Calculated properties

Calculations on an Al-for-Ta substitution in TaB2 (#164) (1 in 18) with r²SCAN yield a ΔE_sub of 2.06 eV. With r²SCAN, we obtain for the (0 1 0) surface plane of AuAgS2 (#12) (7.2 Å film) a work function of 4.58 eV. Calculations on a Bi-for-vanadium substitution in scheelite VLuO4 (1 in 4) with PBEsol yield a calculated maximum gap around the Fermi energy of 1.921 eV and a calculated HOMO-LUMO gap of 1.921 eV. In the lab, undoped VLuO4 (I41/amd) shows a band gap of 3.76 eV (optical absorption). With r²SCAN, we obtain for the (100) surface of BaTiO3 (C2/m) (12.9 Å film) a surface energy γ of 0.36 J m-2. Calculations on the neutral Te vacancy in Y4C2Te (#11) (28-atom cell) with r2SCAN+D3(BJ) yield a DOS near E_F (about ±0.4 eV) of 0.535 states/eV per atom. With r²SCAN, we obtain for a neutral Ge-on-S antisite (site 3 of 3) in a sheet of InGeS3 (30-atom cell) (remark: doubtful) an E_vac − E_CBM of 4.69 eV. With PBEsol, we obtain for neutral N on the C site (next to 6 Mo) in Mo3CrC2N2 (#156) (32-atom cell, from the pure elements) a formation energy E_f of -0.96 eV. Calculations on the (11-20) surface plane of GaCaLiF6 (#149) (10.2 Å film) with PBEsol yield an IP of 8.54 eV. Calculations on the (1 1 0) surface plane of Mo4Nb5 (#139) (20.4 Å film) with HSEsol yield a calculated E_g of 0.00 eV. With HSE06, we obtain for LaMg2Ca (#225) a DOS near E_F (about ±0.4 eV) of 0.690 states/eV per atom. Calculations on Sc5CuSe2S6 (R3m) with PBEsol yield a m_h* (harmonic average over directions) of 0.825 m_e and a mixing energy relative to Sc5CuS8 and Sc5CuSe8 in the F-43m structure of 2.219 meV per atom. Calculations on the (1 0 0) surface plane of Ga2Ti2Hf (#127) (7.2 Å film) with SG4 yield a work function of 3.90 eV.